Compound, Symmetry, System, Theory, Remark, Result, experiment
KCu2VO4 (potassium copper vanadium oxide), I-42m, -, SOGGA11, doubtful, mean electronic relative permittivity 7.696; long-wavelength refractive index (mean over directions) 2.774, -
Sr2MnO4 (strontium manganese oxide), I4/mmm, "biaxial ε_∥ = -1.2%, (100) plane", r2SCAN, not the ground state, net moment 0.4 μB per atom, -
Y2PtCu, Amm2, on the lattice of La2PtCu, r2SCAN+SOC, -, density of states within about 0.2 eV of the Fermi level 0.680 states/eV per atom, -
intermetallic TiPdAu, I4mm, "biaxial ε_∥ = -0.5%, (110) plane", HSE06, -, lowest optical phonon at the zone centre (negative if imaginary) 134.6 cm⁻¹, -
TiRuNiAl, P4mm, -, LDA, -, density of states within about 0.2 eV of the Fermi level 0.397 states/eV per atom; mean Fermi velocity 3.513 10⁵ m/s, -
NaLiRaSnSe4, I-4, -, r2SCAN, -, hole mass (harmonic mean over directions) 1.171 m_e; highest zone-centre vibration of the computed cell 313.7 cm⁻¹; energy of mixing from Li2RaSnSe4 and Na2RaSnSe4 in the I-42m structure -8.614 meV/atom, -
intermetallic AgCu2In, Ama2, -, LDA, -, density of states within about 0.2 eV of the Fermi level 0.321 states/eV per atom, -
CaCoMnGe2 (calcium cobalt manganese germanide), I-4m2, "biaxial ε_∥ = +0.5%, (001) plane", PET-OMat-S (machine-learned potential), -, "energy relative to the unstrained cell 0.312 meV/atom; mean in-plane stress, positive in tension 0.588 GPa", -
ordered InP0.25As0.25Sb0.5, P-4m2, -, PBEsol, -, volume 31 Å³ per atom, -
Ti4AlO2S, P-6m2, -, HSE12s, -, density of states within about 0.2 eV of the Fermi level 0.402 states/eV per atom; shear modulus (Hill average) 120.5 GPa; Young's modulus (Hill average) 297.8 GPa; elastic constant C11 322.2 GPa; elastic constant C12 106.2 GPa; elastic constant C13 124.3 GPa, -
ordered Mg0.2Hg0.4Cd0.4S, Imm2, -, HSE06, without LO-TO splitting, top optical phonon 355 cm⁻¹, -
CuCrO2, Cmcm, at 4.5 GPa, DD-r2SCANH, -, largest spin moment on one atom 2.526 μB, "CuCrO2 (R-3m): ordered moment 2.8 μB (for Cr, give or take 0.2, the largest moment of an elliptical helix, at 5 K, by neutron diffraction, on a single crystal)"